First-principles data

* Ba$_3$Tl$_2$O$_6$ [No. 139]: MS1 formation energy -1.85 eV/atom
* rock-salt HfC [Fm-3m], +1.5% uniaxial strain along [110]: r2SCAN (remark: without LO-TO splitting) highest zone-center phonon frequency 430 cm-1
* Mn$_6$N [No. 162], biaxially strained by +1.6% in the (0001) plane: r2SCAN lowest optical phonon at the zone centre (negative if imaginary) 172.2 cm⁻¹
* SnZn$_4$Se$_5$ [No. 119]: PBEsol (remark: without LO-TO splitting) highest zone-center phonon frequency 229 cm-1
* B2NP [Pmc21], -3.6% biaxial strain in the (100) plane: optB88-vdW calculated smallest direct gap 0.781 eV
* Cs$_2$Cd$_2$BrCl$_5$ [No. 8]: r²SCAN+rVV10 formation energy -1.79 eV/atom
* Rh4IrAl5 [P4/mmm]: HSE06 calculated band gap 0.00 eV
* Zr$_2$Pt$_2$GeSn [No. 160]: PBEsol elastic constant C13 101.1 GPa, elastic constant C33 256.3 GPa, elastic constant C44 60.70 GPa, Poisson's ratio (Hill average) 0.310, longitudinal speed of sound in a polycrystal 4.798 km/s, transverse speed of sound in a polycrystal 2.515 km/s
* Ag$_2$GaBSe$_3$S [No. 1]: PBEsol highest zone-centre vibration of the computed cell 602.5 cm⁻¹, energy of mixing from Ag2GaBS4 and Ag2GaBSe4 in the I-4 structure -0.095 meV/atom
* 3R-tantalum diselenide [No. 160]: vdW-DF-cx volume 21.6 Å³/atom; vs experiment: TaSe2 (P63/mmc): volume 21.67 Å³/atom (diffraction)
* BAl$_3$N$_3$Sb [No. 156]: HSE06 (remark: doubtful: it includes the strain energy of another functional's geometry) formation energy -0.61 eV/atom
* magnesium dititanate [No. 63]: PBEsol+DMFT largest lasting moment of a d shell in the paramagnet 0.000 μB, largest instantaneous moment of a d shell 1.200 μB